Simulation summary

AgCuPbY (F-43m)
functional: rSCAN
volume: 20.7 Å3/atom

NiCu3InBi (P3m1)
functional: r2SCAN
density of states N(E) averaged over approximately E_F ± 0.2 eV: 0.402 states/eV per atom

C13H6F4O4Se (P2_12_12_1)
functional: LDA
volume: 9.6 Å3/atom

ZrCo2SiGe (I4mm)
functional: PET-OMat-S (machine-learned potential)
volume: 14.1 Å3/atom

V3ReS6Se2 (Imm2), on the lattice of Ta3ReS6Se2
functional: PBEsol+DMFT
max. long-lived d moment (PM state): 0.626 μ_B
largest unscreened (instantaneous) d-shell local moment: 1.873 μ_B
quasiparticle mass enhancement factor m*/m_b: 1.629

chalcopyrite AgAlSe2 (I-42d), +1.6% uniaxial strain along [110]
functional: HSE06
volume: 24.8 Å3/atom
measured: unstrained AgAlSe2 (I-42d): volume = 23.83 Å³/atom (diffraction)

CaSn2Te3 (P-3m1)
functional: mTASK
calculated E_g (direct): 1.288 eV

CoI3 (C2/m)
functional: r2SCAN+rVV10
volume: 31.1 Å3/atom

MoFeIrGe (F-43m)
functional: PBEsol
remark: not the ground state
density of states N(E) averaged over approximately E_F ± 0.2 eV: 1.091 states/eV per atom
mean carrier speed at the Fermi energy: 2.181 10⁵ m/s
near-E_F spin polarization: -16.46 %
arithmetic mean of the Voigt and Reuss shear moduli: 78.51 GPa
Young's modulus (Voigt–Reuss–Hill average): 212.3 GPa
C11: 326.7 GPa

orthorhombic barium silicide (Pnma), (010) in-plane biaxial strain of -1.5%
functional: B1WC
calculated E_g (direct): 1.532 eV
measured: BaSi2 (Pnma): smallest direct gap = 1.39 eV (film, 500 nm, 295 K, direct absorption edge from photocurrent spectrum)

antifluorite Mg2Ge (Fm-3m), +2% biaxial strain in the (111) plane
functional: HSE06
lattice parameter a: 6.448 Å
theoretical density: 3.006 g/cm^3
average distance from each atom to its closest neighbor: 2.747 Å
shortest Ge–X distance (X in the first shell): 2.747 Å
longest Ge bond length in the first coordination shell: 2.807 Å
strain component in the direction normal to (111): -0.855 %
measured: unstrained Mg2Ge (Fm-3m): a = 6.39 Å, density = 3.09 g/cm³ (298 K)

MoWSb3 (Cm), at 1 GPa
functional: r2SCAN
lattice parameter a: 14.57 Å
b-axis length: 3.399 Å
lattice parameter c: 10.47 Å
theoretical density: 10.13 g/cm^3
average distance from each atom to its closest neighbor: 2.719 Å
shortest W–X distance (X in the first shell): 2.692 Å